AlZnAg₂Sc₄ (R-3m), neutral V_Ag defect, 32-atom cell, from the pure elements by optPBE-vdW (remark: doubtful: it includes the strain energy of another functional's geometry) → defect formation energy 1.3 eV
Pt₃NaO₄ (Pm-3n), P_O defect, 1 in 16 by HISS → density of states within about 0.4 eV of the Fermi level 0.140 states/eV per atom
SnNb₄C₂S (P-6m2), (11-20) face, 4.9 Å film by HSE06 → density of states within about 0.2 eV of the Fermi level 0.395 states/eV per atom
Cu₄Ca₃ (R-3) by rMS-RPBEl → density of states within about 0.4 eV of the Fermi level 0.451 states/eV per atom
Pd₆YCa (P-6m2), neutral Ca_Pd defect (site 2 of 2), 24-atom cell, from the pure elements by HSE06 (remark: doubtful: it includes the strain energy of another functional's geometry) → defect formation energy 0.2 eV
Sr3NiIrO6 (R-3c), neutral Ir interstitial, 44-atom cell by r²SCAN → net spin moment of the cell 11 μB, largest spin moment on one atom 1.646 μB
V5Mo4 (I4/mmm), (110) surface, 19.3 Å film by r²SCAN → surface energy 2.9 J/m2
PdV (P4/nmm), (100) face, 13.8 Å film by HSE06 (remark: doubtful: a missing or small moment may come from starting with too little spin, or none) → density of states within about 0.2 eV of the Fermi level 0.604 states/eV per atom
NbFeIrAl (F-43m) by PBEsol → computed band gap 0.0 eV
AuNb₃ (Pm-3n), neutral V_Au defect, 32-atom cell by optB88-vdW (remark: doubtful: the average over energy may be far from the value at the Fermi level itself, and can even change the other way) → density of states within about 0.4 eV of the Fermi level 1.177 states/eV per atom
FeCo3 (R-3m), neutral Fe vacancy, 36-atom cell by BEEF-vdW → density of states within about 0.4 eV of the Fermi level 1.080 states/eV per atom, spin polarisation near the Fermi level -62.78 %, largest spin moment on one atom 2.533 μB
Al₄GaP₄As (Imm2) by SevenNet-0 (machine-learned potential) → energy of formation -0.6 eV/atom
SnIrCa (P-62m), (10-10) face, 6.2 Å film by r2SCAN+SOC → density of states within about 0.2 eV of the Fermi level 0.324 states/eV per atom
AlCl3, Pb substituting for Al in a sheet, 1 in 8 by PBEsol → electron affinity 6.6 eV
Ag6TaNbTe8 (P-4m2), Pb substituting for Ag (site 1 of 3), 1 in 12 by DSH → net spin moment of the cell 1 μB, largest spin moment on one atom 0.419 μB
Ag5Al (P4/mmm), neutral Al-on-Ag antisite (site 3 of 3), 24-atom cell, Ag-rich by HSE06 (remark: doubtful: it includes the strain energy of another functional's geometry) → defect formation energy -0.2 eV
CuMg₄O₅ (I4/mmm), Ag_Cu defect, 1 in 5 by HISS → net spin moment of the cell 5 μB, largest spin moment on one atom 0.799 μB
In₈Te₃Se₃S₂ (Pm), neutral In_Te defect (site 2 of 3), 32-atom cell by HSE06+D3(BJ) → computed gap between filled and empty levels 0.000 eV
Ag2F5 (C2/c), (110) surface, 9.6 Å film by PBEsol → density of states within about 0.2 eV of the Fermi level 0.290 states/eV per atom
SnCdAg₂SSe₃ (Cm) by HSE06 → computed widest gap near the Fermi level 0.852 eV, computed gap between filled and empty levels 0.852 eV
enargite Cu₃AsS₄, Se_As defect, 1 in 4 by HSE06 (remark: doubtful) → computed widest gap near the Fermi level 0.919 eV; vs experiment: undoped Cu3AsS4 (Pmn21): band gap = 1.24 eV
Al3GaSi2O10 (Cm) by PBEsol → static permittivity 13
WVNb₂ (Fm-3m), (110) face, 6.7 Å film by HSE06 → work function 4.8 eV
ZrCa₂O₄ (Pbam), (100) face, 14.2 Å film by rigid-ion Morse (force field) → surface energy 1.6 J/m2
Ti2PtAgAl2 (P-6m2), (11-20) surface, 4.4 Å film by optB88-vdW → work function 4.6 eV
Sn₄PbS₅ (I4) by LDA (remark: doubtful: it includes the strain energy of another functional's geometry) → energy of formation -0.5 eV/atom
antifluorite dimagnesium carbide, Ge_Mg defect, 1 in 32 by LDA (remark: doubtful: the moment doesn't fit the electron count, so bands are partly filled on this k-mesh) → net spin moment of the cell 0.812 μB, largest spin moment on one atom 0.012 μB
HgCd₄S₄Te (Cm), (010) face, 4.2 Å film by HISS → ionization energy 6.6 eV
PbMg₂Ba₂Ge (Imma) by PBEsol → longitudinal speed of sound in a polycrystal 3.347 km/s, transverse speed of sound in a polycrystal 1.984 km/s, elastic Debye temperature 209.3 K
In₃Y₆O₂ (I4/mmm), (101) face, 9.1 Å film by MS1 → work function 2.6 eV
Ga₈P₃As₃Sb₂ (Amm2) by r²SCAN → lattice constant a 4.034 Å, lattice constant b 8.074 Å, lattice constant c 22.75 Å
Ni₂ZrSc (Fm-3m), (110) face, 11.1 Å film by GAM → surface energy 1.7 J/m2